Hg₃Bi₂P₄ (space group #2) by r²SCAN+rVV10 → formation enthalpy 0.03 eV atom⁻¹
SiOS (space group #24) by HSE06 → theoretical band gap E_g 4.64 eV
AgTiVO5 (space group Pnma) by PET-MAD, harmonic, on a structure that the potential relaxed and DFT didn't → frequency of the softest zone-centre optic mode with a machine-learning interatomic potential (negative when imaginary) 18 1/cm, ML-potential frequency of the top Gamma-point phonon excluding the LO shift 884 1/cm, phonon ω_min over cell-doubling q (ML potential, < 0 if imaginary) 27 1/cm, largest imaginary phonon frequency from a machine-learning potential (given as negative, 0 if none) 0 1/cm, maximum phonon frequency (machine-learning potential) 923 1/cm, average vibrational frequency calculated with a machine-learned force field 344 1/cm
blue vitriol (CuSO₄·5H₂O) by r²SCAN+rVV10 (remark: the magnetic order is undecided) → net magnetic moment μ 0.05 μB per atom
Zn₂InN (space group #25) by r2SCAN → net magnetic moment μ 0.00 μB per atom
BaCeN2 (space group P63/mmc) by DD-r²SCANH with spin-orbit coupling → difference between the lowest direct and fundamental band gaps (E_dir − E_g) in DD-r2SCANH 0.16 eV
BeP₂ (space group #33) by r²SCAN+rVV10 → net magnetic moment μ 0.00 μB per atom
AgNbSiS4 (space group Amm2) by r²SCAN+rVV10 → formation enthalpy -0.74 eV atom⁻¹
MgNi₂Bi (space group #143) by r²SCAN+rVV10 → crystallographic density D_x 8.46 g cm⁻³, decomposition energy ΔE_d (compound minus competing phases) 32 meV per atom, E_coh 3.67 eV atom⁻¹, density of states at the Fermi level 0.62 per eV per atom
Mn3P (space group I4/mmm) by r2SCAN → volume per atom 11.9 A^3/atom [experiment: Mn3P (I-4): volume 12.13 Å³/atom (diffraction)]
NaZnAs (space group #129) by r2SCAN → theoretical band gap E_g 0.93 eV
Ag2SeO4 (space group Fddd) by HSE06 → formation enthalpy -0.49 eV atom⁻¹ [experiment: formation enthalpy -420.5 kJ/mol (298 K)]
Mn₄CuGe (0 0 1) (space group #123) by r2SCAN → workfunction 4.94 eV
La₄SbO₄I (1 0 0) (space group #12) by r2SCAN → specific surface energy 0.63 J m⁻²
CSb3 (space group P321) by r²SCAN+rVV10 → net magnetic moment μ 0.00 μB per atom
InAl4As5 (space group C2) by r²SCAN+rVV10 → net magnetic moment μ 0.00 μB per atom
Sm₂CuO₄ (space group #64) by r²SCAN+U (remark: 4f moments left out) → energy gain of the FM state over the most stable alternative spin configuration -164 meV per magnetic atom
ScInF₆ (space group #148) by r2SCAN → formation enthalpy -3.53 eV atom⁻¹
MnVO4 (space group Cm) by r²SCAN+U → bulk elastic modulus 100 GPa
MgInGaSe₄ (space group #82) by r²SCAN+rVV10 → volume per atom 26.4 A^3/atom
InGe₃N₅ (space group #9) by r2SCAN → crystallographic density D_x 5.65 g cm⁻³, decomposition energy ΔE_d (compound minus competing phases) 133 meV per atom, E_coh 4.24 eV atom⁻¹
Ti4CuO2 (space group Cmcm) by r2SCAN → G-modulus 96 GPa, modulus of elasticity in tension 247 GPa
Mn₂CoB₂ (space group #127) by r2SCAN → crystallographic density D_x 6.97 g cm⁻³, decomposition energy ΔE_d (compound minus competing phases) 8 meV per atom, E_coh 5.10 eV atom⁻¹, density of states at the Fermi level 0.34 per eV per atom
orthorhombic perovskite YGaO₃ (1 2 1) by r2SCAN → specific surface energy 1.44 J m⁻²